Within PBE, HfWO5 (No. 7) (strained +1.5% in shear between [010] and [100]) is found to have a total energy per atom referenced to zero strain of 0.462 meV per atom and a stress in shear of 0.694 GPa.
Within PBEsol, AuZn2 (No. 139) (uniaxially strained by +2.25% along [110], zero transverse strain) is found to have a min. optical phonon freq. at Γ (imag. as negative) of 98.75 1/cm.
Within MACE-MPA-0 (machine-learned potential), HgMgTe2 (No. 186) is found to have a bulk modulus K of 34 GPa.
Within PBE, SrTiO3 (Imma) is found to have a mean atomic volume of 12.2 Å^3/atom. When SrTiO3 (Pm-3m) is measured, the volume is 11.91 Å³/atom (diffraction).
Within RPBE, InAlSb2 (No. 115) is found to have a ΔE relative to F-43m of -6.15 meV per atom.
Within MACE-MPA-0 (machine-learned potential), Cu3Au-type Nb3Si is found to have a mean atomic volume of 16.6 Å^3/atom. Experiment gives it a volume of 18.79 Å³/atom (diffraction).
LaTaO4 (No. 36) ((001)-plane biaxial strain: -1.5%) was studied in PBE (remark: doubtful), where its effective mass of electrons equals 1.31 m_e.
Within PBE+D3(BJ), TaMo3S8 (P-6m2) (+4.5% uniaxial strain along [0001]) is found to have a mean atomic volume of 18.4 Å^3/atom.
Within MS2, a two-dimensional structure of GeBiSbSe4 (remark: doubtful) is found to have an ionization energy of 5.70 eV.
Within HSE03, KBiTi2O6 (No. 123) is found to have a computed electronic band gap of 3.06 eV. As measured, K0.5Bi0.5TiO3 (alloy, P4mm) has an optical gap of 3.01 eV (ceramic, direct, UV-visible).
Within PET-OMat-S (machine-learned potential), FeGa4 (No. 229) is found to have an E_form of -0.12 eV/atom.
TiTaRu2 (No. 123) (-0.5% strain applied along the [001] axis) was studied in PBEsol, where its DOS near EF (about ±0.2 eV) equals 0.780 states/eV per atom, its avg. Fermi velocity vF equals 3.053 10⁵ m/s, its total energy per atom referenced to zero strain equals 0.170 meV per atom and its uniaxial tensile stress (negative in compression) equals -0.422 GPa.
Within PBE, Rb5Cl4I (No. 123) (at 1.5 GPa) is found to have a mean atomic volume of 35.8 Å^3/atom.
ZrTiH2 (No. 47) (+1% strain applied along the [010] axis) was studied in PBEsol, where its DOS near EF (about ±0.2 eV) equals 0.587 states/eV per atom, its avg. Fermi velocity vF equals 2.883 10⁵ m/s, its total energy per atom referenced to zero strain equals 0.361 meV per atom and its uniaxial tensile stress (negative in compression) equals 1.309 GPa.
Within PET-OMat-S (machine-learned potential), γ′-NbCo3 is found to have a bulk modulus K of 200 GPa.
B3NP2 (No. 156) (+0.75% strain applied along the [11-20] axis) was studied in GFN1-xTB (tight binding), where its total energy per atom referenced to zero strain equals 0.591 meV per atom and its uniaxial tensile stress (negative in compression) equals 2.514 GPa.
Ag2CuSn (No. 156) was studied in PBE, where its E_form equals 0.15 eV/atom.
Ba2SnTiO6 (No. 25) was studied in PBE, where its E_form equals -2.67 eV/atom.
Within MEAM (force field), Fe3Co2Mn (No. 164) (+1.5% (0001) biaxial strain, out-of-plane dimension fixed) is found to have a total energy per atom referenced to zero strain of 7.392 meV per atom and an average in-plane stress (tensile positive) of 6.495 GPa.
Ba2SrTi3O9 (No. 65) (uniaxially strained by -2.25% along [001], zero transverse strain) was studied in PBE, where its average nearest-neighbor distance equals 2.136 angstrom, its min. Ti–1NN distance equals 1.952 angstrom and its d_max from Ti to its first coordination shell equals 2.018 angstrom.
TaTiAl2 (No. 139) was studied in PBE, where its min. optical phonon freq. at Γ (imag. as negative) equals 128.8 1/cm.
Within LDA, a sheet of As (-1% biaxial strain in its plane) (remark: doubtful) is found to have a total energy per atom referenced to zero strain of 2.434 meV per atom.
Within LAK, PdAgCuIn (P3m1) is found to have a DOS near EF (about ±0.2 eV) of 0.332 states/eV per atom.
Within PBE+D3(BJ), WPCl (No. 187) is found to have a mean atomic volume of 16.9 Å^3/atom.
Within PBE, HfTi2N3 (No. 10) is found to have an E_form of -1.72 eV/atom.
HfNbO4 (No. 18) was studied in r²SCAN, where its mean atomic volume equals 12.0 Å^3/atom.
Within PET-OMat-S (machine-learned potential), Nb3Mo3PtAl (No. 25) is found to have a mean atomic volume of 16.6 Å^3/atom.
TiNb2MoN4 (P3m1) (-0.5% biaxial strain in the (11-20) plane) was studied in r²SCAN, where its DOS near EF (about ±0.2 eV) equals 0.377 states/eV per atom, its total energy per atom referenced to zero strain equals 1.219 meV per atom and its average in-plane stress (tensile positive) equals -3.469 GPa.
Within PBEsol, Mn3SnC (No. 221) ((111)-plane biaxial strain: +2.4%) is found to have a computed electronic band gap of 0.00 eV. When unstrained Mn3SnC (Pm-3m) is measured, the band gap is 0 eV (a metal, no gap).
HgBe3S2Se2 (No. 156) was studied in SevenNet-0 (machine-learned potential), where its E_form equals -0.62 eV/atom.
Within PBE, NbTi3Si8 (No. 25) (uniaxially strained by +2% along [100], zero transverse strain) (remark: doubtful: the average over energy may be far from the value at the Fermi level itself, and can even change the other way) is found to have a DOS near EF (about ±0.4 eV) of 0.345 states/eV per atom.
Within PBE, IrRh (No. 123) ((001)-plane biaxial strain: -0.75%) is found to have a DOS near EF (about ±0.2 eV) of 1.162 states/eV per atom, an avg. Fermi velocity vF of 5.917 10⁵ m/s, a total energy per atom referenced to zero strain of 2.891 meV per atom and an average in-plane stress (tensile positive) of -4.263 GPa.